HSE06 gives tetragonal V2WO6 (space group P4_2/mnm, #136) (+1.5% [100] uniaxial strain, lateral dimensions fixed) a magnetic moment per atom of 0.44 Bohr magnetons per atom.
PBEsol gives V3IrNi3Si5 (space group R3m) a magnetic moment per atom of 0.08 Bohr magnetons per atom.
revTPSS gives tetragonal CoFeNd2O6 (space group P4/mmm, #123) (under 10 GPa) (remark: doubtful: the cells may be in different spin or electronic states, so their differences needn't come from the stated change) a magnetic moment per atom of 0.93 Bohr magnetons per atom.
r²SCAN gives tetragonal Co3GeTe4 (space group I-42m, #121) a magnetic moment per atom of 0.88 Bohr magnetons per atom.
MGGAC gives monoclinic Ag2Au6Mn (space group C2/m, #12) ((100) plane strained biaxially by -2.4%) a magnetic moment per atom of 0.50 Bohr magnetons per atom.
PBEsol gives rhombohedral TiNiO3 (space group R-3, #148) (62% unlike-species pairs, R-3 ordering) (remark: not the ground state) a magnetic moment per atom of 0.40 Bohr magnetons per atom.
HSE06 gives hexagonal VTe2 (space group P6_3mc, #186) ((0001) plane strained biaxially by +2.25%) a magnetic moment per atom of 0.47 Bohr magnetons per atom.
AM05 gives orthorhombic Ni2O3 (space group Cmcm, #63) a magnetic moment per atom of 0.36 Bohr magnetons per atom.
LDA gives Heusler GaCo2Fe ((001) plane strained biaxially by +1.6%) a magnetic moment per atom of 1.23 Bohr magnetons per atom. As measured, unstrained GaCo2Fe (Fm-3m) has a saturation moment per atom of 1.26 μB.
OFR2 predicts that monoclinic Ni3PdPt2 (space group P2/m, #10) has a magnetic moment per atom of 0.53 Bohr magnetons per atom.
MS-PBEl gives tetragonal Au2NiPd3 (space group P4/mmm, #123) (ferromagnetically ordered) a magnetic moment per atom of 0.26 Bohr magnetons per atom.
r²SCAN predicts that trigonal Ce2CN2O2 (space group P-3m1, #164) (with the lattice vectors of Sm2CN2O2) has a magnetic moment per atom of 0.29 Bohr magnetons per atom.
HSE06 gives monoclinic VZrS3Se (space group Pm, #6) (+1.5% strain applied along the [010] axis) a magnetic moment per atom of 0.17 Bohr magnetons per atom.
rSCAN predicts that Sr2CuP2O8 (space group C2/m) has a magnetic moment per atom of 0.08 Bohr magnetons per atom.
HSE12s predicts that orthorhombic IrF4 (space group Fdd2, #43) (under 2.5 GPa) has a magnetic moment per atom of 0.20 Bohr magnetons per atom.
r²SCAN predicts that Fe3Pt2Ni5 (space group P4/mmm) has a magnetic moment per atom of 1.27 Bohr magnetons per atom.
SOGGA gives trigonal IrNa2F6 (space group P-31m, #162) (under 2.5 GPa) a magnetic moment per atom of 0.11 Bohr magnetons per atom.
PBEsol gives orthorhombic MnCu2SbS4 (space group Fmm2, #42) (120° spiral magnetic order) a magnetic moment per atom of 0.00 Bohr magnetons per atom.
r²SCAN gives RhPt5Ni4 (space group P4/mmm) a magnetic moment per atom of 0.66 Bohr magnetons per atom.
SOGGA gives tetragonal Co8Ir (space group I4/mmm, #139) a magnetic moment per atom of 1.45 Bohr magnetons per atom.
optB88-vdW gives C12H20CoN2O12 (space group C2/m) (at 2 GPa) a magnetic moment per atom of 0.06 Bohr magnetons per atom.
PBEsol gives orthorhombic AuMn5 (space group Cmmm, #65) a magnetic moment per atom of 0.00 Bohr magnetons per atom.
HSE06 predicts that MnNiSi (space group P63/mmc) (at 3 GPa) has a magnetic moment per atom of 1.33 Bohr magnetons per atom. Experiment gives MnNiSi (Pnma) at ambient pressure a saturation moment per atom of 0.773 μB (300 K, at 20 kOe).
TASK predicts that tetragonal AlGa4Fe (space group I4/mcm, #140) (+3% strain applied along the [110] axis) has a magnetic moment per atom of 0.27 Bohr magnetons per atom.